Simulation summary

Compound	Space group	System	Method	Remark	Calculated band gap [eV]	measured
O₅Pb₃Zr	I4/mcm, No. 140	under 1.5 GPa	PBE0@PBE	-	3.16	-
TiW₄	C2/m, No. 12	-	TPSS	-	0.00	-
tetragonal AgO	-	biaxially strained by +3% in the (100) plane	LAK	-	0.23	unstrained AgO (monoclinic, P21/c): band gap 0.7 eV
CsCl-type CaTl	Pm3̄m, No. 221	shear strain of +3.38% between the [001] and [110] directions	DFT (PBE)	-	0.00	-
MgO₂Sn	P4mm, No. 99	in the unit cell of CdSnO₂	rev-vdW-DF2	-	1.51	-
C40 TaSi2	P6422	-	DFT-LDA	-	0.00	band gap 0 eV (a metal, no gap)
MgPb₃	Pm3̄m, No. 221	in the unit cell of MgIn₃	DFT (PBEsol)	-	0.00	-
Y3Sc4N7	R-3m	R-3m order with 43% unlike pairs	DFT (PBE)	doubtful: the gap is so narrow that the bands may be crossed or inverted	0.02	-
Co₃Ni₃PtW	P4̄m2, No. 115	+2% [110] uniaxial strain, lateral dimensions fixed	DFT (r2SCAN)	-	0.00	-
BiSbS2I2	Pmn21	+1.5% uniaxial strain along [100], other dimensions held	GW (G0W0 from PBE)	-	2.19	-
OSSn	P2₁3, No. 198	-	HSE06@PBE	-	0.84	-
Al₂GaP₃	P3m1, No. 156	biaxially strained by -1% in the (112̄0) plane	HSE06@PBE	-	2.14	-
Bi₂Te	P4/nmm, No. 129	under 1.5 GPa	r²SCAN+D3(BJ)	-	0.00	-
ordered Mg₀.₅Cd₀.₅F₂	Cmmm, No. 65	biaxially strained by -3% in the (010) plane	DFT (PBE)	-	4.33	-
ordered ZnS₀.₆Se₀.₄	Cm, No. 8	+1% [001] uniaxial strain	DFT-LDA	-	1.38	-
h-MgO	-	-	PBE+D3(BJ)	-	3.43	MgO (rock salt, Fm-3m): band gap 7.7 eV